Computed values

crystal; space group; method; result; experiment
Li2PtAl; F-43m; DFT (r2SCAN); cell volume per atom 13.6 Å³/atom; volume = 13.47 Å³/atom (diffraction)
CoGa3(100) (P4_2/mnm)/BaTiO3(100) (Amm2) interface; -; r2SCAN+rVV10; "shortest interatomic distance across the interface 1.91 Å; interface dipole Δ 0.318 eV"; -
D019 Ti3In; P63/mmc; DFT (r2SCAN); cell volume per atom 18.0 Å³/atom; -
Nb(111) (Im-3m)/PbBr2(001) (Pnma) interface; -; r2SCAN+rVV10; "shortest interatomic distance across the interface 2.69 Å; interface dipole Δ 0.0456 eV"; -
HoMg(110) (Pm-3m)/RuO2(110) (P4_2/mnm) interface; -; r2SCAN+rVV10; "ideal work of separation (W_sep) 5.39 J/m2; shortest interatomic distance across the interface 1.94 Å; contact potential difference V_CPD -1.66 eV"; -
Nb(100) (Im-3m)/TiSi(210) (Pnma) interface; -; r2SCAN+rVV10; "ideal work of separation (W_sep) 3.48 J/m2; shortest interatomic distance across the interface 2.45 Å; contact potential difference V_CPD -0.820 eV"; -
Y2Zn2Te; P-6m2; DFT (r2SCAN); net spin moment 0.00 Bohr magnetons per atom; -
Cmcm ZrSi(010) on Cmcm ZrSi2(010); -; r2SCAN+rVV10; "ideal work of separation (W_sep) 4.17 J/m2; shortest interatomic distance across the interface 2.39 Å; contact potential difference V_CPD 0.344 eV"; -